DFT results

compound	symmetry	system	observed	method	remark	result
MgHgTe2	I-42d	(110) surface, 11.4 Å film	-	HSE06	-	calculated smallest valence-to-conduction band gap at the same k-point 2.084 eV
Sb2SSe2	R-3m	sheet, 2 layers	Sb2SSe2 (alloy, Pnma): band gap = 1.25 eV (nanostructure, optical absorption)	HSE06+D3	-	calculated smallest valence-to-conduction band gap at the same k-point 0.738 eV
Ra2YMoO6	Fm-3m	-	-	HSE06	-	calculated E_g 0.00 eV
RbGaP (010)	C2/m	7.9 Å film	-	PBEsol	-	ionization potential 2.53 eV
LaScGa2	P4/mmm	Sr-for-La substitution, 1 in 8	-	SevenNet-0 (machine-learned potential)	-	substitution energy 0.59 eV
AgNbS3	Cmcm	-	-	HSE06	doubtful	calculated E_g 0.33 eV
eta2-AlCu	-	Hg-for-Al substitution (next to 3 Al and 8 Cu), 5% Hg	-	BLYP	-	N(E) within ~0.4 eV of E_F 0.223 states/eV per atom
BaCaCuAl	R3m	Zn-for-Al substitution, 1 in 7	-	HSE06	-	N(E) within ~0.4 eV of E_F 0.750 states/eV per atom
ZrB12 (001)	Fm-3m	11.0 Å film	-	PBEsol	-	work function Φ 5.28 eV
IrSn	P-3m1	Be-for-Sn substitution, 1 in 18	-	BLYP	-	N(E) within ~0.4 eV of E_F 0.401 states/eV per atom
AsNbO4	P-1	-	-	r2SCAN+D3(BJ)-ATM	-	electron effective mass 2.29 mₑ
NbCoP (010)	Pnma	3.6 Å film	-	PBEsol	-	γ_surf 2.76 J/m²
NbPtAg3Pd	Pm	-	-	SCAN+rVV10	-	N(E) within ~0.4 eV of E_F 0.595 states/eV per atom
RuPd3Ge4	Pm	-	-	r2SCAN	-	N(E) within ~0.4 eV of E_F 0.319 states/eV per atom
Tl5BiSe4 (010)	C2/m	6.4 Å film	-	HSE06	-	calculated smallest valence-to-conduction band gap at the same k-point 0.290 eV
Ga2S2Te	I41md	As-for-S substitution, 1 in 12	-	r2SCAN	-	length of lattice vector a 7.138 Å; c-axis length 10.36 Å; avg. dopant–NN distance (3 neighbors) 2.431 Å; ΔV_atom/V_atom 1.168 %
CuGa2Te4	I-42m	-	-	vdW-DF-cx	-	calculated E_g 0.00 eV
RaAs2O6	P-31m	-	-	r2SCAN	-	cell volume per atom 14.0 Å^3/atom
Zr2Sn2S7Se	Pm	2D form, 2 layers	-	r2SCAN+rVV10	doubtful	E_vac − E_CBM 6.25 eV
RbKLi2Se2	P4mm	neutral K antisite on the Rb site, 48-atom cell	-	r2SCAN	-	mean radial displacement of the defect's first coordination shell (positive outward) -0.026 Å; maximum change in position of a host atom 0.072 Å
WCrMn4	F-43m	Sb-for-Cr substitution, 1 in 4	-	HISS	-	N(E) within ~0.4 eV of E_F 0.584 states/eV per atom
MgPb2Se3 (10-10)	P-3m1	7.2 Å film	-	r2SCAN	-	ionization potential 4.99 eV
NaBe4As3	P4/mmm	neutral H interstitial, 64-atom cell	-	r2SCAN	-	maximum change in position of a host atom 0.037 Å
La2Pd4AgSb3	C222	As-for-Sb substitution (5-fold site), 1 in 9	-	PET-MAD-S 1.6 (machine-learned potential)	-	substitution energy -0.20 eV